formula & symmetry & system & measured & method & remark & calculated direct band gap [eV] \\
\hline
zinc-blende SZn & - & +1% strain applied along the [111] axis & unstrained SZn (sphalerite, F-43m): band gap 3.6 eV & PBE+D3(BJ) & - & 2.122 \\
fluorite-type Cl2Sr & Fm-3m & - & band gap 7.5 eV (Cl K and L2) & DFT (LDA) & - & 5.140 \\
tetragonal ordered Ga0.5Al1.5NAs & P-4m2 & - & - & r2SCAN+D3(BJ) & - & 1.065 \\
tetragonal PbSe3Ti & P4mm & - & - & DFT-r2SCAN & doubtful: the gap is so narrow that the bands may be crossed or inverted & 0.473 \\
tetragonal AsB3N2 & I-4m2 & (001) plane strained biaxially by -0.8% & - & GFN1-xTB (tight binding) & - & 3.473 \\
hexagonal KPZn & P-6m2 & - & - & HSE06@PBE & - & 1.802 \\
trigonal CaMg2Sb2 & P-3m1 & under biaxial strain of -1.5% in the (0001) plane, other dimensions fixed & - & mBJ & - & 2.202 \\
K4BeAs2 & R-3m & - & - & SCAN & - & 1.353 \\
rutile SnO2 & P42/mnm & +1.5% biaxial strain in the (001) plane & unstrained SnO2 (P42/mnm): band gap 3.6 eV (300 K, optical) & AM05 & - & 0.198 \\
mixed-valence perovskite AuCsI3 & - & - & band gap 1.31 eV (mixed-valence double perovskite, direct) & HSE06@PBE & - & 0.819 \\
c-BN & - & -3% uniaxial deformation along [110], cell otherwise fixed & BN (hexagonal (layered), P63/mmc): smallest direct gap 6.42 eV (film, 300 K, photocurrent excitation spectroscopy) & GW (G0W0@PBE) & - & 10.60 \\
MgZnO2 & P-6m2 & -1% uniaxial strain along [1-100] & MgZnO2 (alloy, P63mc): band gap 4.5 eV (film) & mBJ & - & 3.823 \\
tetragonal ordered Ga0.5Al0.5Sb & P-4m2 & - & - & PBE0 & - & 1.810 \\
layered LiNbO2 & - & (0001) plane strained biaxially by +0.75% & - & DFT-PBEsol & - & 1.615 \\
cubic BP & - & -3% strain applied along the [111] axis & BP (F-43m): smallest direct gap 4.25 eV (film, photo- and electroreflectance) & GW (G0W0@PBE) & - & 3.959 \\
BeTe & F-43m & -0.5% uniaxial strain along [111] & unstrained BeTe (zinc blende, F-43m): smallest direct gap 4.1 eV (300 K, optical reflection) & TASK & - & 4.645 \\
orthorhombic RuSe2 & Pnnm & - & - & PBE0 & - & 2.600 \\
InP & - & pressurized to 1.5 GPa & InP (cubic (-43m), F-43m) at ambient pressure: band gap 1.35 eV & HSE06@PBE & - & 1.465 \\
cubic K2S & Fm-3m & - & - & HSE06@PBE & - & 3.605 \\
cubic BaO3Sn & Pm-3m & - & smallest direct gap 3.1 eV (cubic perovskite, single crystal, optical transmission) & PBE+D3(BJ)+SOC & doubtful: the gap is so narrow that the bands may be crossed or inverted & 0.563 \\
Al3PSb2 & P3m1 & - & - & GW (G0W0@LDA) & - & 0.512 \\
zinc-blende CdTe & F-43m & - & band gap 1.44 eV (298 K) & SCAN & - & 1.013 \\
rhombohedral ordered In0.5Ga0.5N & R3m & - & In0.5Ga0.5N (alloy, wurtzite, P63mc): band gap 1.75 eV (film, 295 K, optical absorption) & GW (G0W0@PBEsol) & - & 0.866 \\
tetragonal ordered Sc0.5In0.5N & P-4m2 & - & - & PW91+SOC & - & 1.824 \\